DFT results

Q: What does PBEsol give for LaRhNiSnSb in P4/nmm?
A: The unit-cell edge length a is 4.395 Å, the length of lattice vector c is 10.42 Å, the theoretical density is 8.930 g/cm3 and the average nearest-neighbour interatomic distance is 2.681 Å.

Q: What does r2SCAN give for ordered InAs0.375Sb0.625 in C222 (under uniaxial strain of -1.6% in the [100] direction)?
A: The unit-cell edge length a is 3.164 Å, the b-axis length is 8.032 Å, the length of lattice vector c is 32.25 Å, the theoretical density is 7.101 g/cm3, the average nearest-neighbour interatomic distance is 2.929 Å and the minimum first-shell distance around As is 2.813 Å.

Q: What does r2SCAN give for In3GaBAs5 in R3m?
A: The unit-cell edge length a is 4.090 Å, the length of lattice vector c is 50.62 Å, the theoretical density is 5.433 g/cm3 and the average nearest-neighbour interatomic distance is 2.432 Å.

Task: estimate the r2SCAN result for Zr6PdSe2 in P-62m (at 15 gigapascals).
Answer: unit-cell edge length a 7.293 Å, length of lattice vector c 3.570 Å, theoretical density 8.196 g/cm3, average nearest-neighbour interatomic distance 2.706 Å, minimum first-shell distance around Pd 2.598 Å and longest Pd–neighbour distance in the first coordination sphere 2.598 Å

Q: What does PBEsol give for UPtSn in P-62m (under uniaxial strain of +0.5% in the [1-100] direction)?
A: The unit-cell edge length a is 7.328 Å, the length of lattice vector c is 4.129 Å, the theoretical density is 14.35 g/cm3, the average nearest-neighbour interatomic distance is 2.854 Å, the minimum first-shell distance around Sn is 2.773 Å and the longest Sn–neighbour distance in the first coordination sphere is 2.780 Å.

Measurements on AgInTe2 (chalcopyrite, I-42d) at ambient pressure find a = 6.42, c = 12.59 Å (298 K) and a density of 6.05 g/cm³ (298 K).
Task: estimate the HSE06 result for AgInTe2 in I-42d (at 1 gigapascals).
Answer: unit-cell edge length a 6.478 Å, length of lattice vector c 12.73 Å, theoretical density 5.942 g/cm3, average nearest-neighbour interatomic distance 2.786 Å, minimum first-shell distance around Ag 2.783 Å and longest Ag–neighbour distance in the first coordination sphere 2.783 Å

Q: What does r2SCAN give for TiVS2 in P-31m?
A: The unit-cell edge length a is 5.606 Å, the length of lattice vector c is 6.212 Å, the theoretical density is 4.800 g/cm3 and the average nearest-neighbour interatomic distance is 2.425 Å.

Q: What does r²SCAN+rVV10 give for Si2C3 in Imm2 (at 3 gigapascals)?
A: The unit-cell edge length a is 2.719 Å, the b-axis length is 2.725 Å, the length of lattice vector c is 27.03 Å, the theoretical density is 3.058 g/cm3, the average nearest-neighbour interatomic distance is 1.774 Å and the minimum first-shell distance around C is 1.602 Å.

Task: estimate the r2SCAN result for Sc2FeZn4Ge2 in I4/mmm (spin-paired calculation).
Answer: unit-cell edge length a 3.902 Å, length of lattice vector c 19.65 Å, theoretical density 6.133 g/cm3 and average nearest-neighbour interatomic distance 2.573 Å

Experiment gives PuGa2 (P6/mmm) a = 4.248, c = 4.12 Å and a density of 9.77 g/cm³ (AlB2 type, X-ray).
Task: estimate the PBEsol result for PuGa2 in P6/mmm.
Answer: unit-cell edge length a 4.518 Å, length of lattice vector c 3.280 Å, theoretical density 10.98 g/cm3 and average nearest-neighbour interatomic distance 2.766 Å

Q: What does r²SCAN+D3(BJ) give for TaSn3SSe7 in P3m1 ((0001) plane strained biaxially by +0.5%)?
A: The unit-cell edge length a is 3.743 Å, the length of lattice vector c is 24.68 Å, the theoretical density is 6.222 g/cm3, the average nearest-neighbour interatomic distance is 2.662 Å, the minimum first-shell distance around Se is 2.640 Å and the longest Se–neighbour distance in the first coordination sphere is 2.690 Å.

Q: What does r2SCAN give for Fe8Zn in I4/mmm?
A: The unit-cell edge length a is 8.535 Å, the length of lattice vector c is 2.939 Å, the theoretical density is 7.945 g/cm3 and the average nearest-neighbour interatomic distance is 2.470 Å.

Experimentally, unstrained N2 (β, P63/mmc) has a = 4.05 Å (46 K). Experimentally, unstrained N2 (β, hexagonal, P63/mmc) has a density of 0.995 g/cm³ (X-ray).
Task: estimate the HSE06+D3 result for N in P63/mmc ((0001) plane strained biaxially by +2%).
Answer: unit-cell edge length a 3.740 Å, theoretical density 1.047 g/cm3, average nearest-neighbour interatomic distance 1.102 Å, minimum first-shell distance around N 1.102 Å and longest N–neighbour distance in the first coordination sphere 1.102 Å

Task: estimate the r²SCAN+D3(BJ) result for C2HCl5 in Pnma (under uniaxial strain of +1.6% in the [001] direction).
Answer: unit-cell edge length a 10.32 Å, b-axis length 10.51 Å, length of lattice vector c 6.287 Å, theoretical density 1.971 g/cm3, average nearest-neighbour interatomic distance 1.573 Å and minimum first-shell distance around Cl 1.767 Å

Task: estimate the HSE06 result for Li2Al2SeS3 in P1.
Answer: unit-cell edge length a 5.612 Å, b-axis length 5.673 Å, length of lattice vector c 6.491 Å, theoretical density 2.455 g/cm3 and average nearest-neighbour interatomic distance 2.319 Å

Q: What does r2SCAN give for Zn4Cu3 in I4/mmm (+1.5% uniaxial strain along [110])?
A: The unit-cell edge length a is 3.001 Å, the length of lattice vector c is 19.91 Å, the theoretical density is 8.375 g/cm3, the average nearest-neighbour interatomic distance is 2.512 Å, the minimum first-shell distance around Cu is 2.500 Å and the longest Cu–neighbour distance in the first coordination sphere is 3.001 Å.

Measurements on TaCo2Al (Fm-3m) find a = 5.927 Å (L2_1 (Heusler)).
Q: What does PBEsol give for TaCo2Al in Fm-3m?
A: The unit-cell edge length a is 5.887 Å, the theoretical density is 10.61 g/cm3, the average nearest-neighbour interatomic distance is 2.549 Å, the minimum first-shell distance around Co is 2.549 Å and the longest Co–neighbour distance in the first coordination sphere is 2.549 Å.

Q: What does HSE06+D3 give for C13H6S12 in P-1?
A: The unit-cell edge length a is 6.547 Å, the b-axis length is 9.397 Å, the length of lattice vector c is 17.39 Å, the theoretical density is 1.840 g/cm3, the average nearest-neighbour interatomic distance is 1.422 Å and the minimum first-shell distance around S is 1.728 Å.

In experiments on unstrained GeAs2Te4 (trigonal, R-3m), a = 4.083, c = 40.38 Å and the density is 6.26 g/cm³ (X-ray density).
Task: estimate the rev-vdW-DF2 result for GeAs2Te4 in R-3m (under uniaxial strain of +1% in the [11-20] direction).
Answer: unit-cell edge length a 4.130 Å, length of lattice vector c 39.41 Å, theoretical density 6.235 g/cm3, average nearest-neighbour interatomic distance 2.902 Å, minimum first-shell distance around As 2.856 Å and longest As–neighbour distance in the first coordination sphere 3.022 Å

In the lab, GaTe (monoclinic, C2/m) shows a density of 5.44 g/cm³.
Task: estimate the r2SCAN result for rocksalt GaTe in Fm-3m.
Answer: unit-cell edge length a 5.860 Å, theoretical density 6.512 g/cm3, average nearest-neighbour interatomic distance 2.930 Å, minimum first-shell distance around Te 2.930 Å and longest Te–neighbour distance in the first coordination sphere 2.930 Å

Task: estimate the r2SCAN result for CaLaPd2As2 in P-3m1 ((0001) plane strained biaxially by -1.5%).
Answer: unit-cell edge length a 4.248 Å, length of lattice vector c 8.256 Å, theoretical density 6.971 g/cm3, average nearest-neighbour interatomic distance 2.695 Å, minimum first-shell distance around Ca 3.157 Å and longest Ca–neighbour distance in the first coordination sphere 3.214 Å

Task: estimate the r2SCAN result for Zr2Ta3NbN2 in P4mm ((001) plane strained biaxially by +1.6%).
Answer: unit-cell edge length a 3.375 Å, length of lattice vector c 11.00 Å, theoretical density 11.22 g/cm3, average nearest-neighbour interatomic distance 2.295 Å, minimum first-shell distance around Nb 2.812 Å and longest Nb–neighbour distance in the first coordination sphere 2.898 Å

As measured, TaCo2 (P63/mmc) has a = 4.797, c = 7.827 Å (α, MgZn2 type, X-ray diffraction). As measured, TaCo2 (α, MgZn2 type, P63/mmc) has a density of 12.73 g/cm³ (X-ray density, X-ray diffraction).
Q: What does r2SCAN give for C14 TaCo2 in P63/mmc?
A: The unit-cell edge length a is 4.711 Å, the length of lattice vector c is 7.707 Å, the theoretical density is 13.40 g/cm3, the average nearest-neighbour interatomic distance is 2.482 Å, the minimum first-shell distance around Co is 2.346 Å and the longest Co–neighbour distance in the first coordination sphere is 2.365 Å.

Q: What does HSE06+D3 give for C6FI2N3O6 in C2 (-2% uniaxial strain along [001])?
A: The unit-cell edge length a is 11.25 Å, the b-axis length is 8.781 Å, the length of lattice vector c is 6.246 Å, the theoretical density is 2.614 g/cm3, the average nearest-neighbour interatomic distance is 1.372 Å and the minimum first-shell distance around F is 1.316 Å.